Calculated properties

## Y<sub>6</sub>Cu<sub>3</sub>Si<sub>7</sub>Br<sub>2</sub> (space group P3m1)
DFT-PBE results
theoretical density: 4.60 g/cm^3
decomposition energy (negative if stable): 44 meV per atom
cohesive energy of the solid: 4.78 eV per atom
DOS at the Fermi level: 0.32 per eV per atom

## Cs<sub>2</sub>Zn<sub>3</sub>S<sub>4</sub> (space group C2/c)
DFT-HSE06 results
volume: 26.6 Å^3/atom

## MgPdAu (space group Pnma)
DFT-r2SCAN results
modulus of rigidity: 42.1 GPa
Young's modulus: 113 GPa

## NaCdPb (space group Pnma)
DFT-r2SCAN results
net magnetic moment μ: 0.00 Bohr magnetons per atom

## Fe<sub>3</sub>V<sub>5</sub>O<sub>12</sub> (space group P1)
r2SCAN+U results
ΔE<sub>f</sub>: -2.21 eV per atom

## Y<sub>2</sub>(OH)<sub>2</sub>F<sub>4</sub>·3H<sub>2</sub>O (space group C2/m)
r2SCAN+rVV10 results
theoretical bandgap energy: 6.31 eV

## LiFe<sub>2</sub>F<sub>5</sub> (space group Fddd)
r2SCAN+U results
largest site-resolved magnetic moment: 3.43 Bohr magnetons
magnetization: 0.00 T
magnetic energy difference ΔE = E<sub>other</sub> − E<sub>FM</sub> (lowest-energy other order): -4 meV per magnetic atom

## Rb<sub>3</sub>CrO<sub>4</sub> (space group P2<sub>1</sub>)
r2SCAN+U results
volume: 20.0 Å^3/atom

## AlCl3 (space group P21/c)
r2SCAN+rVV10 results
theoretical density: 2.09 g/cm^3
cohesive energy of the solid: 3.70 eV per atom
measured: AlCl3 (C2/m): density 2.44 g/cm³ (288 to 298 K), cohesive energy 333.6 kcal/mol

## NaLaOsH<sub>6</sub> (space group F-43m)
G0W0 with spin-orbit coupling results
theoretical bandgap energy: 3.86 eV

## Pr<sub>2</sub>CuGaO<sub>6</sub> (space group P2<sub>1</sub>/c)
DFT-r2SCAN results
volume: 11.6 Å^3/atom

## EuBeF<sub>4</sub> (space group I4<sub>1</sub>/amd)
DFT-r2SCAN results
theoretical density: 4.75 g/cm^3
decomposition energy (negative if stable): 22 meV per atom
cohesive energy of the solid: 5.40 eV per atom

## KTiO2 (space group I-4)
r2SCAN+U results
volume: 16.3 Å^3/atom

## NaLuW<sub>2</sub>O<sub>8</sub> (space group I-4m2)
DFT-r2SCAN results
volume: 14.2 Å^3/atom

## CuGe<sub>4</sub>P<sub>3</sub> (space group Amm2)
DFT-r2SCAN results
theoretical density: 4.64 g/cm^3
cohesive energy of the solid: 3.79 eV per atom
DOS at the Fermi level: 0.032 per eV per atom

## K<sub>2</sub>VBr<sub>4</sub> (space group Pbam)
DFT-PBE results
theoretical bandgap energy: 1.15 eV

## Mg<sub>3</sub>Ni<sub>2</sub>In<sub>12</sub> (space group I4/mmm)
DFT-r2SCAN results
net magnetic moment μ: 0.00 Bohr magnetons per atom

## ScVCo<sub>4</sub>Be<sub>2</sub> (space group R-3m)
DFT-PBE results
volume: 11.1 Å^3/atom

## Sc<sub>3</sub>Co<sub>2</sub>NiC<sub>3</sub> (space group Cccm), treated as non-magnetic
DFT-r2SCAN results
volume: 12.8 Å^3/atom

## CrS (space group R-3)
r2SCAN+rVV10 results
volume: 19.0 Å^3/atom
measured: CrS (P63/mmc): volume 14.81 Å³/atom (diffraction)

## SrLaON (space group P2<sub>1</sub>/c)
DFT-PBE results
ΔE<sub>f</sub>: -1.97 eV per atom

## Hf<sub>2</sub>MnFe<sub>3</sub> (space group P6<sub>3</sub>/mmc), transition: Curie
PBE force theorem, Monte Carlo results
Curie temperature from the magnetic force theorem: 654 K

## ordered BiI<sub>0.5</sub>Br<sub>0.5</sub> (space group C2/m)
DFT-HSE06 results
theoretical min. direct gap: 1.05 eV
measured: BiI0.5Br0.5 (alloy, C2/m): band gap 0.1 eV (77 K, laser ARPES on cleaved)

## YScSe3 (space group Pnma)
r2SCAN+rVV10 results
theoretical density: 5.14 g/cm^3
decomposition energy (negative if stable): 6 meV per atom
cohesive energy of the solid: 5.41 eV per atom